DFT results

orthorhombic PtGe by HSEsol -> energy of formation -0.60 eV per atom [experiment: formation enthalpy = -91 kJ/mol (by direct synthesis calorimetry)]
L21 Rh2MnGe by PBEsol -> spin moment of Mn 3.42 μB
high-temperature Ru2Ge3 by optB88-vdW -> energy of formation -0.29 eV per atom
double perovskite Ba2NiWO6 by HSE06+D3 (remark: in its own antiferromagnetic order) -> net moment 0.00 μB per atom
LiGdF4 (space group I41/a) by vdW-DF2 -> computed least direct gap 4.54 eV
cubic KCoF3 by RPBE (remark: in its own antiferromagnetic order) -> net moment 0.00 μB per atom
Pb5Ge3O11 (space group P3) by revPBE+D3 (remark: D3 may have made this false) -> bulk modulus 39 GPa [experiment: bulk modulus = 39.44 GPa (trigonal, single crystal, 298 K, Hill average of single-crystal constants, adiabatic, resonance)]
2H-MoSe2, using the r2SCAN-rVV10 relaxed structure by HISS -> computed least direct gap 1.84 eV [experiment: smallest direct gap = 1.42 eV (bulk)]
B20 FeGe (space group P213) by BEEF-vdW -> volume 12.9 Å³ per atom [experiment: volume = 12.89 Å³/atom (diffraction)]
cotunnite (PbCl2) (space group Pnma), on the r2SCAN+rVV10 structure by G0W0 from PBE -> computed least direct gap 5.46 eV [experiment: band gap = 4.86 eV (probably a direct gap, at an unstated temperature, from optical spectra, on microcrystals embedded in NaCl)]
NaCl-type KI by optB86b-vdW -> bulk modulus 13 GPa [experiment: bulk modulus = 12.2 GPa]
K2PdSe10 (space group Pbam), using the r2SCAN-rVV10 relaxed structure by r²SCAN0 -> computed band gap 2.42 eV
TiBr4 (space group Pa-3) by LDA -> energy of formation -1.12 eV per atom [experiment: formation enthalpy = -616.5 kJ/mol (powder, 298.15 K, calorimetry of the direct reaction of titanium with bromine)]
Cr2N (space group P-31m), at the r2SCAN geometry by RPA -> cohesive energy 4.38 eV per atom [experiment: cohesive energy = 4.78 eV per atom (hexagonal, atomization enthalpy at 298 K, thermochemical cycle)]
RhGa3 (space group P42/mnm) by PET-OMATPES (a learned potential that was trained on r²SCAN), at its own relaxed structure and not DFT's -> energy of formation -0.43 eV per atom [experiment: formation enthalpy = -179 kJ/mol, or -0.465 eV per atom (by direct synthesis calorimetry)]
Magnéli phase V5O9 (space group P-1) by HSEsol -> volume 9.9 Å³ per atom [experiment: volume = 10.09 Å³/atom (diffraction)]
MnSiO3 (space group P21/c) by LDA -> spin moment of Mn 3.91 μB
LaB4 (space group P4/mbm) by r²SCAN+rVV10 -> volume 11.2 Å³ per atom [experiment: volume = 11.21 Å³/atom (diffraction)]
HoMnO3 (space group P63cm) by r²SCAN+D4 -> isotropic shear modulus 79.7 GPa, isotropic Young's modulus 208 GPa, isotropic Poisson's ratio 0.303, elastic constant C11 239 GPa, elastic constant C12 120 GPa, elastic constant C13 137 GPa
CsSmCdSe3 (space group Cmcm), on the r2SCAN+rVV10 structure by PBEsol-1/2 (remark: 4f levels left out) -> computed least direct gap 3.41 eV [experiment: band gap = 2.47 eV (single crystal, (010) face)]
BaTiSi3O9 (space group P-6c2) by optB88-vdW -> energy of formation -3.15 eV per atom
GdScS3 (space group Pnma) by r²SCANh -> energy of formation -2.33 eV per atom
cubic perovskite CsPbCl3 by r²SCAN+rVV10 -> energy of formation -1.81 eV per atom
Sb2O5 (space group C2/c) by SCAN -> volume 11.5 Å³ per atom [experiment: volume = 11.37 Å³/atom (diffraction)]
AgAsSe2 (space group R-3m) by BLYP -> volume 23.7 Å³ per atom [experiment: volume = 22.54 Å³/atom (diffraction)]
D022 NbAl3 by rev-vdW-DF2 -> volume 15.9 Å³ per atom
perovskite BaZrS3 (space group Pnma) by SCAN -> energy of formation -2.15 eV per atom
CsPbI2Br (space group Pnma) by r²SCANh -> volume 45.9 Å³ per atom [experiment: CsPbI2Br (P21/m): volume = 48.16 Å³/atom (295 K, diffraction)]
Na2In2GeSe6 (space group Cc) by LAK -> volume 30.0 Å³ per atom [experiment: volume = 28.33 Å³/atom (293 K, diffraction)]
B2 YAu (space group Pm-3m) by r²SCAN0 -> lattice constant a 3.581 Å [experiment: a = 3.559 Å (CsCl type, 298 K)]
t-ZrO2, at the r2SCAN geometry by r²SCAN with independent particles and G0W0's gap, at 589 nm -> refractive index 2.17, birefringence 0.106 [experiment: ZrO2 (baddeleyite, P21/c): size of the birefringence = 0.07 (greatest minus least index); ZrO2 (tetragonal, P42/nmc): refractive index = 2.05 (film, visible region, approximate)]
CsMnBr3 (space group P63/mmc) by BLYP -> spin moment of Mn 4.40 μB [experiment: ordered moment = 3.3 μB (for Mn, neutron diffraction)]